DFT results

[r2SCAN+rVV10] lillianite (Pb₃Bi₂S₆): elastic tensor component C33 = 97.2 GPa, elastic tensor component C44 = 9.5 GPa, elastic tensor component C66 = 40.0 GPa
[AM05] GdPd₃ [Pm-3m, No. 221]: unit cell dimension a = 4.070 angstrom; vs measured: a = 4.085 Å (304 K, X-ray diffraction)
[DFT (r2SCAN)] Ba₃P₃O₁₀Cl [Pca2₁, No. 29]: cell volume per atom = 16.7 Å3/atom; vs measured: volume = 16.64 Å³/atom (293 K, diffraction)
[DFT-PBE] rock-salt SrO [Fm-3m]: unit cell dimension a = 5.195 angstrom; vs measured: a = 5.16 Å (powder, X-ray diffraction)
[MS2] Pb₇Bi₄Se₁₃ [C2/m, No. 12]: cell volume per atom = 29.0 Å3/atom; vs measured: volume = 28.43 Å³/atom (100 K, diffraction)
[HSE06+D3] A15 V₃Ge: unit cell dimension a = 4.657 angstrom; vs measured: a = 4.77 Å (A15)
[B3LYP] scheelite calcium wolframate: θ_Debye = 341 K; vs measured: Debye temperature = 348.1 K (tetragonal, 295 K, from elastic constants, Hill average of measured adiabatic single-crystal elastic constants)
[r2SCANh] trigonal Se [P3221]: total (electronic + ionic) dielectric constant = 7.1; vs measured: static permittivity = 8.5 (hexagonal (grey, metallic), at 3.3 cm wavelength)